DFT results

ordered HfS$_{0.5}$Se$_{1.5}$ (#6); r2SCAN+D3(BJ); volume 24 Å3/atom
TiGe$_{2}$O$_{6}$ (#5); DFT (PBE); volume 16 Å3/atom
ordered Hf$_{0.5}$Ti$_{0.5}$O$_{2}$ (#119); MACE-MPA-0 (machine-learned potential); volume 13 Å3/atom
PbSiGe$_{2}$ (#115); DFT (PBE); volume 27 Å3/atom
ordered Al$_{0.25}$In$_{0.75}$Sb$_{0.25}$As$_{0.75}$ (#160); MACE-MPA-0 (machine-learned potential); volume 30 Å3/atom
MgZnSnO$_{4}$ (#74); DFT (PBEsol); volume 11 Å3/atom
Na$_{2}$LiAg$_{2}$F$_{5}$ (#44); SevenNet-0 (machine-learned potential); volume 14 Å3/atom
Re3Ir (I4/mmm); PET-MAD-S 1.6 (machine-learned potential); volume 15 Å3/atom
cubic NaTaO3 (Pm-3m); DFT (LDA); volume 12 Å3/atom; vs experimental value: volume = 12.15 Å³/atom (diffraction)
orthorhombic Ag$_{3}$Sn; DFT (PBE); volume 19 Å3/atom; vs experimental value: volume = 18.49 Å³/atom (diffraction)
InGaScAlO6 (R3); DFT (PBEsol); volume 11 Å3/atom
RbLaSn$_{2}$O$_{6}$ (#123); DFT (PBE); volume 14 Å3/atom
ZrSnO$_{4}$ (#88); MACE-MPA-0 (machine-learned potential); volume 12 Å3/atom
ordered MoS$_{0.5}$Se$_{1.5}$ (#31); PET-MAD-S 1.6+D3(BJ) (machine-learned potential); volume 20 Å3/atom
ordered Ga$_{0.5}$Al$_{0.5}$As$_{0.5}$Sb$_{0.5}$ (#156); PBE+D3(BJ); volume 26 Å3/atom
Ca2MgWO6 (P21/c); DFT (PBEsol); volume 12 Å3/atom; vs experimental value: volume = 11.60 Å³/atom (293 K, diffraction)
WVC (#156); TPSS; volume 12 Å3/atom
Sn$_{2}$CGe (#160); DFT (PBEsol); volume 22 Å3/atom
Nb2VSnO8 (Imm2); DFT (PBEsol); volume 12 Å3/atom
Ga$_{3}$PAs$_{2}$ (#44); DFT (LDA); volume 21 Å3/atom
3C-silicon carbide; DFT (PBE); volume 11 Å3/atom; vs experimental value: volume = 10.35 Å³/atom (diffraction)
Pd$_{3}$Au$_{2}$Ag (#38); EAM (force field); volume 16 Å3/atom
Ca$_{3}$As$_{2}$O$_{8}$ (#166); MACE-MPA-0+D3(BJ) (machine-learned potential); volume 13 Å3/atom
Ga$_{3}$P$_{2}$As (#44); DFT (PBE); volume 22 Å3/atom
zinc-blende beryllium selenide (#216); DFT (PBE); volume 17 Å3/atom
Li4SeSO8 (P-1); SevenNet-0 (machine-learned potential); volume 13 Å3/atom
YAgPb (P-62m); DFT (PBE); volume 25 Å3/atom
Pb₂HfRuO₆ (P4/mmm, no. 123); MACE-MPA-0 (machine-learned potential); volume 14 Å3/atom
galena (lead sulphide); r2SCAN+rVV10; volume 26 Å3/atom; vs experimental value: volume = 25.86 Å³/atom (120 K, diffraction)
niobia (#59); MACE-MPA-0 (machine-learned potential); volume 15 Å3/atom; vs experimental value: Nb2O5 (C2/c): volume = 11.91 Å³/atom (diffraction)
MnOF (Pnma); rev-vdW-DF2; volume 11 Å3/atom
aluminium oxide (#148); MACE-MPA-0 (machine-learned potential); volume 9 Å3/atom; vs experimental value: Al2O3 (R-3c): volume = 8.53 Å³/atom (diffraction)